When Cr4Zn2CS [P-3m1] is calculated with HSE06 (remark: not the ground state; doubtful: the cell isn't fully relaxed), the volume per atom is 13.9 Å³ per atom.
As measured, C4OS5 (Pc) at ambient pressure has a volume of 18.66 Å³/atom (294 K, diffraction). When C4OS5 [Pc] (at 8 GPa) is calculated with rVV10, the volume per atom is 14.1 Å³ per atom.